DFT (r2SCAN) run on Sc2HfPt3 [Immm] finished: D(E) averaged from about 0.2 eV below to about 0.2 eV above EF = 0.503 states/eV per atom
r²SCAN+D4 run on NaAg4Cl5 [I4/mmm] finished: lowest ω_opt(Γ) (< 0 if imaginary) = 22.81 cm-1, ε∞ (isotropic average) = 4.087, zero-frequency electronic refractive index (directional average) = 2.022, Δn (ne − no) = -0.029
hybrid DFT (HSE06) run on Pb2Mg2S3Se [Pmm2] finished: ρ = 4.468 g/cm^3, average nearest-neighbor distance = 2.591 angstrom, a = 4.253 angstrom, cell length b = 4.372 angstrom, unit-cell edge length c = 12.76 angstrom, mean bond length between the Pb site and its 4 nearest neighbours = 2.865 angstrom
rev-vdW-DF2 run on Sc5FeTe6 [P-31m] finished: magnetic moment = 0.22 μB per atom
DFT (PBEsol) run on Al5N2AsSb2 [Cm] finished: D(E) averaged from about 0.2 eV below to about 0.2 eV above EF = 0.154 states/eV per atom, shear modulus (VRH average) = 39.64 GPa, VRH-averaged elastic modulus E = 102.6 GPa, Voigt-Reuss-Hill Poisson ratio ν_VRH = 0.294, vL (polycrystal) = 5.596 km/s, speed of sound (shear waves, polycrystal) = 3.021 km/s
MGGAC run on NaBiHf2O6 [R3] finished: calculated smallest direct gap = 4.029 eV
DFT (PBEsol) run on FeNbVO6 [P1] finished: formation enthalpy = -2.17 eV atom⁻¹
r²SCAN+SOC run on body-centered tetragonal Ga finished: V/N = 17.9 Å³/atom; vs expt.: Ga (Cmcm): volume 18.63 Å³/atom (220 K, diffraction)
DFT (r2SCAN) run on Ti5Pt [Cmmm] finished: lowest ω_opt(Γ) (< 0 if imaginary) = 88.88 cm-1
hybrid DFT (HSE06) run on CrB-type YSi (remark: without LO-TO splitting) finished: top zone-centre optical mode = 350 cm-1
DFT-LDA run on defect chalcopyrite MnGa2Se4, -2.4% biaxial strain parallel to (001) finished: magnetic moment = 0.71 μB per atom
PBEsol+DMFT run on RhPt4Al5 [P4/mmm], with the lattice vectors of RhNi4Al5 finished: maximum PM-phase persistent d-shell moment = 0.070 μB, largest instantaneous d-electron local moment = 1.048 μB, quasiparticle mass renormalization = 1.025
DFT (PBEsol) run on MnAl2 [P6/mmm] (remark: not the ground state) finished: V/N = 13.4 Å³/atom
r²SCAN+SOC run on Heusler LuPd2Sn, applied [001]–[110] shear of +2.25% finished: calculated VBM–CBM gap = 0.00 eV; vs expt.: unstrained LuPd2Sn (Fm-3m): band gap 0 eV (a metal, no gap)
DFT (r2SCAN) run on NbRhCu4 [F-43m] finished: formation enthalpy = -0.15 eV atom⁻¹
HSE06+D3(BJ) run on Al3VO4Cl4 [Fmm2] finished: calculated VBM–CBM gap = 3.31 eV